DFT results

KCoO2 in P4/nmm, -2% biaxial strain in the (001) plane by DFT (r2SCAN) (remark: not the ground state) → mean atomic volume 14.0 Å³/atom [expt.: unstrained KCoO2 (P4/nmm): volume 14.36 Å³/atom (diffraction)]